As1 B3 N2 in No. 119, uniaxial ε_[001] = -3.6%, ε_⊥ = 0 by TASK => calculated E_g^dir 1.697 eV
Ba3 Hf2 O7 in No. 139, -1.5% (100) biaxial strain by MVS => calculated E_g^dir 4.495 eV
3R-CuAlO₂ by HSE06 => calculated E_g^dir 4.012 eV
zinc blende BP in No. 216, -1% (110) biaxial strain by LDA => calculated E_g^dir 3.282 eV; vs measured: BP (F-43m): smallest direct gap 4.25 eV (film, photo- and electroreflectance)
Ga3 Hg3 I3 Se1 Te2 in No. 157 by BLYP+D3 => calculated E_g^dir 0.557 eV
ordered Mg₀.₇₅Zn₀.₂₅O in No. 65, +1.2% (001) biaxial strain by SCAN0 => calculated E_g^dir 6.411 eV
Ba2ScAlO5 in Imma by PBEsol => calculated E_g^dir 3.185 eV
Au2 Cs3 P2 Rb1 in No. 6, -3% (001) biaxial strain by HSE06 => calculated E_g^dir 1.342 eV
Bi1 S2 Tl1 in No. 160 by GW (G0W0@HSE06) => calculated E_g^dir 1.215 eV; vs measured: Bi1 S2 Tl1 (R-3m): band gap 0.4 eV
In3Ga2AlAs6 in Pmm2 by HSE06 => calculated E_g^dir 0.987 eV
Li1 Rb1 Se1 in No. 129, constrained to the KLiSe lattice by HSE06 => calculated E_g^dir 3.917 eV
ordered Cd₀.₈Mg₀.₂Te in No. 119 by mBJ => calculated E_g^dir 1.966 eV
Mg1 S2 Se2 Zn3 in No. 160, uniaxial [0001] strain of -1% by GW (G0W0@r2SCAN) => calculated E_g^dir 2.979 eV
CsKAuP in P21/m, at 1 GPa by mBJ => calculated E_g^dir 1.399 eV
Ca1 N2 Zn2 in No. 164 by RS-DDH => calculated E_g^dir 1.622 eV; vs measured: band gap 1.9 eV (crystalline Ca1 N2 Zn2, powder, 300 K, optical absorption)
Ca2 Hf1 S4 in No. 139 by PBEsol (remark: doubtful: the gap is so narrow that the bands may be crossed or inverted) => calculated E_g^dir 0.492 eV
Al2 S1 Se3 Tl2 in No. 156, -3% (0001) biaxial strain by evGW0@r2SCAN => calculated E_g^dir 1.544 eV
As1 Ba1 H1 in No. 160 by GLLB-SC => calculated E_g^dir 2.238 eV
In1 N3 Sc2 in No. 164 by GW (G0W0@r2SCAN) => calculated E_g^dir 3.357 eV
Ba2 O6 Ti1 Zr1 in No. 225, uniaxial [111] strain of +0.75% by WC => calculated E_g^dir 2.310 eV
B-V₂O₅, +4.5% (010) biaxial strain by sX-LDA => calculated E_g^dir 2.775 eV; vs measured: unstrained V2O5 (Pmmn): smallest direct gap 2.3 eV (powder, diffuse reflectance)
Al1 As1 In1 Sb1 in No. 25, uniaxial [010] strain of +2.4% by r²SCAN => calculated E_g^dir 0.480 eV
Cd1 In2 Te4 in No. 87 by MGGAC => calculated E_g^dir 1.426 eV; vs measured: Cd1 In2 Te4 (I-4): smallest direct gap 1.25 eV
Pt1 Se6 Sn2 in No. 162 by DD-RSH-CAM => calculated E_g^dir 1.763 eV